First-principles data

crystal  space group  case  theory  volume per atom [Å³ per atom]  experiment
Ge1 Ir1 Pd1 Si1  P4mm, #99  -  r2SCAN+SOC  14.9  -
Cr3 Mo1 Nb2  R-3m, #166  -  HSE06  14.4  -
Ge1 Mn2 Pd2 Si3 Sr2  C2, #5  -  PBEsol  18.0  -
cubic niobium monocarbide  -  +1.5% [111] uniaxial strain  optB88-vdW  11.5  unstrained NbC (Fm-3m): volume 11.16 Å³/atom (diffraction)
ThCr2Si2-type SrCo2Si2  -  -0.5% biaxial strain parallel to (001)  SOGGA  15.6  -
InAl2GaP2Sb2  Pm  -  HISS  25.4  -
RuAl  P4/mmm  -  SOGGA  13.1  RuAl (Pm-3m): volume 13.39 Å³/atom (diffraction)
C2 Hf3 N1  I4/mmm, #139  -  optB86b-vdW  12.1  -
Br4 Ca1 Cl2 Li2 Mg1  P1, #1  -  PBEsol  24.0  -
As2 S5 Se1 Sn3  P1, #1  -0.5% biaxial strain parallel to (010)  PET-OMAD-S (machine-learned potential)  24.8  -
wurtzite gallium(III) phosphide  -  under 1.5 GPa pressure  PBEsol  19.7  GaP (F-43m) at ambient pressure: volume 20.24 Å³/atom (diffraction)
C1 Ge1 Si8  R3m, #160  under 16 GPa pressure  MACE-MPA-0 (machine-learned potential)  16.4  -